Computed values

Cd$_{2}$GaBiO$_{6}$ (No. 146); vdW-DF2; bulk modulus: 109 GPa
double perovskite NaBa$_{2}$O$_{6}$I; WC; bulk modulus: 84 GPa
Mg$_{2}$Al (No. 15); SevenNet-l3i5 (machine-learned potential); bulk modulus: 46 GPa
KMgBiI$_{6}$ (No. 149); DFT-r2SCAN; bulk modulus: 12 GPa
Hf$_{2}$Al$_{2}$C$_{3}$ (No. 12); MACE-MPA-0 (machine-learned potential); bulk modulus: 179 GPa
Li$_{2}$MgCdSb$_{2}$ (No. 115); DFT-PBEsol; bulk modulus: 41 GPa
C$_{4}$H$_{4}$I$_{2}$HgN$_{2}$ (No. 15); rVV10; bulk modulus: 12 GPa
Fe$_{5}$GaSi$_{2}$ (No. 139); DFT-PBEsol; bulk modulus: 252 GPa
Zr$_{4}$Ni$_{4}$Si$_{3}$Ge (No. 6); PET-OMat-S (machine-learned potential); bulk modulus: 157 GPa
Mo3C (Pnma); PET-OMat-S (machine-learned potential); bulk modulus: 278 GPa
Pb$_{6}$S$_{5}$Se (No. 12); SevenNet-l3i5 (machine-learned potential); bulk modulus: 51 GPa
BeMnO$_{2}$ (No. 122); PET-OMat-S (machine-learned potential) (remark: not the ground state); bulk modulus: 148 GPa
Cu$_{2}$AgSb (No. 123); DFT-PBEsol; bulk modulus: 118 GPa
Nb$_{2}$Pd$_{4}$InGa (No. 47); SevenNet-l3i5 (machine-learned potential); bulk modulus: 157 GPa
Ti$_{3}$Pd$_{4}$ (No. 139); PET-OMat-S (machine-learned potential) (remark: doubtful: the cell is unstable against strain in DFT); bulk modulus: 146 GPa
Cs$_{2}$MgH$_{4}$ (No. 139); DFT-PBEsol; bulk modulus: 17 GPa
Ga$_{4}$AlP$_{3}$As$_{2}$ (No. 44); GFN1-xTB (tight binding); bulk modulus: 65 GPa
Cd4SeTe3 (P3m1), on the lattice of Cd4STe3; DFT-PBEsol; bulk modulus: 49 GPa
Lu2CN2O2 (P-3m1); DFT-PBEsol; bulk modulus: 139 GPa
MgSc2SnO6 (P-3m1); MACE-MPA-0+D3(BJ) (machine-learned potential); bulk modulus: 92 GPa
Ag$_{2}$Sn$_{5}$ (No. 12); PET-OMat-S (machine-learned potential) (remark: doubtful); bulk modulus: 52 GPa
MnRuP (No. 189); DFT-r2SCAN (remark: not the ground state); bulk modulus: 196 GPa [expt.: bulk modulus = 158 GPa (hexagonal Fe2P-type, powder, 300 K, high-pressure synchrotron XRD)]
Nb$_{3}$SnC (No. 63); PET-MAD-S 1.6 (machine-learned potential); bulk modulus: 154 GPa
Al$_{3}$Y$_{3}$AgCuHg (No. 174); PET-MAD-S 1.6 (machine-learned potential); bulk modulus: 74 GPa